Compound	Space group	Case	Method	Remark	Result	experimental value
Pt3Cu2Al3	P4mm	-	TM	-	density of states within about 0.4 eV of the Fermi level 0.371 states/eV per atom	-
monoclinic ordered MoS1.2Se0.8	Cm	two-dimensional crystal, 1-layer-thick film	r2SCAN+D3(BJ)-ATM	-	ionization energy 5.87 eV	-
Hf2IrSi2	Immm	(100) surface, 3.8 Å film	HSE06 hybrid DFT	-	density of states within about 0.2 eV of the Fermi level 0.608 states/eV per atom	-
(0001)-oriented trigonal Mg2In7 surface	P-31m	7.3 Å thick	DFT (PBEsol)	doubtful: the k-mesh, or the interpolation on it, may be too coarse	work function 4.24 eV	-
rhombohedral MgV2O4	R3m	neutral Mg-site vacancy (4-fold site), 28-atom supercell, elemental reference states	r2SCAN meta-GGA	doubtful: it includes the strain energy of another functional's geometry	formation energy 4.37 eV	-
orthorhombic Hf2Cu2GeSiBiSb	I212121	-	r2SCAN meta-GGA	-	volume 18.8 Å³ per atom	-
(100)-oriented orthorhombic Mg2TaN3 surface	Cmc21	5.1 Å thick	HSE06 hybrid DFT	-	mean distance to the nearest neighbour 1.943 Å; distance between the film's outermost nuclei 3.109 Å; shortest distance between two atoms 1.889 Å	-
orthorhombic Ti2WCo3Al3	Amm2	-	DFT (PBEsol)	-	density 7.338 g/cm³; mean distance to the nearest neighbour 2.427 Å; lattice constant a 3.974 Å; lattice constant b 10.30 Å; lattice constant c 5.942 Å; mean distance from Al to its 9 nearest neighbours 2.540 Å	-
(11-20)-oriented rhombohedral CaRuGa2 surface	R-3m	10.5 Å thick	HSE06 hybrid DFT	-	work function 3.90 eV	-
CuC3NH4I	-	neutral N-site vacancy in a sheet, 40 atoms/cell	DFT (PBEsol)	-	work function 4.61 eV	-
monoclinic CoAg3Cu2	C2/m	-	PBEsol+DMFT	-	largest lasting moment of a d shell in the paramagnet 1.474 μB; largest instantaneous moment of a d shell 1.775 μB; mass enhancement of the quasiparticles 5.229	-
Hf3Te2	I4/mmm	Mg substituting for Hf (13-fold site), 1 in 15	r2SCAN+rVV10	-	density of states within about 0.4 eV of the Fermi level 0.498 states/eV per atom	-
monoclinic AgAsO3	C2/m	-	DFT-LDA	-	volume 11.9 Å³ per atom	AgAsO3 (Pca21): volume = 13.57 Å³/atom (diffraction)
cubic ordered Ta0.75Nb2.25Cr	Pm-3m	-	DFT (PBEsol)	-	volume 15.9 Å³ per atom	-
(10-10)-oriented hexagonal MgNi2In surface	P63/mmc	3.7 Å thick	HSE06 hybrid DFT	-	theoretical band gap 0.00 eV	-
monoclinic Ni2CuAl3	P21/m	neutral antisite Cu on the Ni sublattice (site 2 of 2), 24 atoms/cell	vdW-DF2	-	density of states within about 0.4 eV of the Fermi level 0.265 states/eV per atom	-
Ge2Si3	I41	B substituting for Si (next to 1 Ge and 3 Si), 1 in 24	r2SCAN meta-GGA	-	lattice constant a 8.676 Å; lattice constant c 5.483 Å; mean distance from the doped site to its 4 nearest neighbours 2.089 Å; change in volume per atom -2.240 %	-
HgZnSeTe	P-4m2	-	evGW0@r2SCAN	-	theoretical widest gap near the Fermi level 0.611 eV; theoretical gap between filled and empty levels 0.611 eV	-
Mg2Y3Sc	P4/mmm	-	r2SCAN+SOC	-	density of states within about 0.2 eV of the Fermi level 1.325 states/eV per atom	-
(100)-oriented monoclinic CoNi2Au3Sn6 surface	C2/m	12.7 Å thick	r2SCAN+rVV10	doubtful: it includes the strain energy of another functional's geometry	surface energy 1.41 J/m²	-
Tl2SeBr6	I4/m	neutral Se-on-Br antisite (site 1 of 2), 36-atom cell, from the pure elements	DFT-LDA	doubtful: it includes the strain energy of another functional's geometry	formation energy 2.24 eV	-
SnGeS2Se2	P21/m	sheet, 2 layers	rVV10	doubtful: the gap is so narrow that the bands may be inverted	hole mass (harmonic mean over directions) 0.465 m_e	-
high-pressure clinoenstatite (MgSiO3)	C2/c	C substituting for Si, 12.5% C	HSE06 hybrid DFT	-	theoretical widest gap near the Fermi level 6.714 eV; theoretical gap between filled and empty levels 6.714 eV	undoped MgSiO3 (enstatite, Pbca): band gap = 8.8 eV (300 K, normal-incidence specular reflectance)
(100)-oriented tetragonal MgTiZn surface	P4/nmm	7.9 Å thick	HSE06 hybrid DFT	doubtful: it includes the strain energy of another functional's geometry	surface energy 1.38 J/m²	-
orthorhombic Fe5Ir	Cmmm	-	SevenNet-0 (machine-learned potential)	-	volume 12.1 Å³ per atom	-
(110)-oriented monoclinic Fe4ZnGa surface	C2/m	7.0 Å thick	DFT (PBEsol)	-	work function 4.58 eV	-
double perovskite La2NiTiO6	-	-	r2SCAN+rVV10	-	largest spin moment on one atom 1.660 μB	ordered moment = 2.05 μB (for Ni, 1.5 K, neutron powder diffraction)
Cs2NaScH6	-	film with its surfaces parallel to the (110) planes, approximately 9 Å thick, with F on the outermost H sites	DFT (PBEsol)	-	ionization energy 5.13 eV	-
NaYSSe	R3m	(11-20) surface, 8.0 Å film	HISS	doubtful: it includes the strain energy of another functional's geometry	surface energy 0.82 J/m²	-
monoclinic ordered In0.5Ga0.5Se	C2/m	two-dimensional crystal, 1-layer-thick film	HSE06+D3	-	theoretical smallest direct gap 2.625 eV	-
trigonal Rb2RhF6	P-3m1	-	r2SCAN+rVV10	-	theoretical widest gap near the Fermi level 2.085 eV; theoretical gap between filled and empty levels 0.385 eV	-
ilmenite-type MgGeO3	R-3	Pt substituting for Mg, 1 in 8	TASK	-	onset of strong absorption (10 per μm) 4.850 eV; reflectance at 589 nm 8.229 %; refractive index at 589 nm 1.804; extinction coefficient at 589 nm 0.000; refractive index at 193 nm 1.955; extinction coefficient at 193 nm 0.229	-